Compound & Symmetry & Case & experiment & Method & Remark & Result \\
\hline
Gd2Si2O7 & C2/m & at 20 GPa & - & r²SCAN & - & softest optical mode frequency at q = 0 (negative if unstable) 47.84 1/cm \\
ScCu5 & F-43m & - & - & SevenNet-0 (machine-learned potential) & - & Hill shear modulus 31.77 GPa; E_VRH 87.11 GPa; c11 140.0 GPa; c12 98.97 GPa; c44 42.60 GPa; VRH Poisson's ratio 0.371 \\
hafnon (hafnium orthosilicate) & - & - & thermal conductivity 13.3 W/(m K) (polycrystal, 97.6% dense, 303 K, laser flash and hot disk), thermal conductivity 11 W/(m K) (polycrystal, 295 K) & PBEsol & - & isotropic average of the lattice thermal conductivity tensor at 300 K 19.82 W/(m K); phonon thermal conductivity perpendicular to the c-axis at 300 K 19.35 W/(m K); c-axis component of the lattice thermal conductivity tensor at 300 K 20.75 W/(m K); directionally averaged lattice thermal conductivity at 300 K without isotope scattering 19.95 W/(m K) \\
cadmium tin diarsenide & P-4m2 & - & - & r²SCAN & without LO-TO splitting & highest optical phonon frequency at Γ 224 1/cm \\
TiAuZn₂ & P4/mmm & - & - & r²SCAN & - & resistivity ρ at 300 K 28 uOhm cm \\
Hf₂Mo₂C₃N & Pmmm & - & - & HSE06 & - & N(E) within ~0.2 eV of EF 0.203 states/eV per atom \\
ZrWSSe₃ & P3m1 & - & - & GFN1-xTB (tight binding) & doubtful: it relaxed to a cell whose proportions differ from the given one's by over 8% & c33 75.91 GPa; c44 6.87 GPa; VRH Poisson's ratio 0.321 \\
MnCo2Sn3 & Cmmm & - & - & PBEsol & - & N(E) within ~0.2 eV of EF 0.637 states/eV per atom; spin polarization around the Fermi energy -15.24 %; Hill shear modulus 61.59 GPa; E_VRH 159.1 GPa; maximum local spin moment 2.591 μ_B; VRH Poisson's ratio 0.291 \\
SrPdSb & P-6m2 & [1-100] axis strained uniaxially by +2% & - & PBEsol & - & softest optical mode frequency at q = 0 (negative if unstable) 90.26 1/cm \\
CdSn₂Se₂Te & P3m1 & (0001) plane strained biaxially by -1.5% & - & PET-MAD-S 1.6 (machine-learned potential) & without LO-TO splitting & highest optical phonon frequency at Γ 157 1/cm \\
TiTaMg₂ & P4/mmm & same cell size and shape as TiTaIn₂ & - & HSE06 & - & net spin moment 0.4 μB/atom \\
Cd₃Sn₂ZnO₆ & C2 & - & - & r²SCAN & without LO-TO splitting & highest optical phonon frequency at Γ 559 1/cm \\
BaIn₄Ge₂Si & P4/mmm & - & - & PBEsol & - & density 6.212 g/cc; avg. NN distance rNN 2.903 angstrom; unit-cell parameter a 4.897 angstrom; unit cell dimension c 8.582 angstrom; mean bond length between the In site and its 4 nearest neighbours 2.870 angstrom \\
HfAgIn & P63/mmc & - & - & r2SCAN+SOC & - & formation energy from the elements -0.1 eV/atom \\
WAg₂Cu & I4/mmm & - & - & HSE06 & doubtful: it includes the strain energy of another functional's geometry & formation energy from the elements 1.0 eV/atom \\
Ta₂RuAl & Immm & - & - & r²SCAN & - & formation energy from the elements -0.4 eV/atom \\
CaLaInSn & F-43m & - & - & BEEF-vdW & - & N(E) within ~0.2 eV of EF 0.672 states/eV per atom; Fermi-surface average of vF 5.807 10⁵ m/s; Hill shear modulus 16.81 GPa; E_VRH 44.22 GPa; c11 48.65 GPa; c12 35.47 GPa \\
Sr₂CdIn₃ & Cm & - & - & PET-OMat-S (machine-learned potential) & - & mean atomic volume 30 Å^3/atom \\
calcium metagermanate & Cmcm & same cell size and shape as CaSnO₃ & - & PBEsol & - & theoretical minimum vertical band gap 1.405 eV \\
iron diboride & Pnma & under an applied pressure of 5 GPa & - & r²SCAN & - & softest optical mode frequency at q = 0 (negative if unstable) 254.7 1/cm; isotropic average of the lattice thermal conductivity tensor at 300 K 57.91 W/(m K); directionally averaged lattice thermal conductivity at 300 K without isotope scattering 60.78 W/(m K) \\
InMoO₄F & C2/m & - & - & r2SCAN+rVV10 & doubtful: it relaxed to a cell whose proportions differ from the given one's by over 8% & mean atomic volume 16 Å^3/atom \\
Zr3V3Au2 & R32 & - & - & HSE06 & - & mean atomic volume 18 Å^3/atom \\
LaLuAg2Cu2Zn6 & Imm2 & -1.6% biaxial strain in the (010) plane & - & r²SCAN & - & unit-cell parameter a 5.141 angstrom; lattice parameter b 8.711 angstrom; unit cell dimension c 9.041 angstrom; density 8.605 g/cc; avg. NN distance rNN 2.623 angstrom; shortest Lu nearest-neighbour distance 2.901 angstrom \\
RbSrSb & P4/nmm & - & - & WC & doubtful & hole conductivity effective mass (directional harmonic mean) 0.895 mₑ \\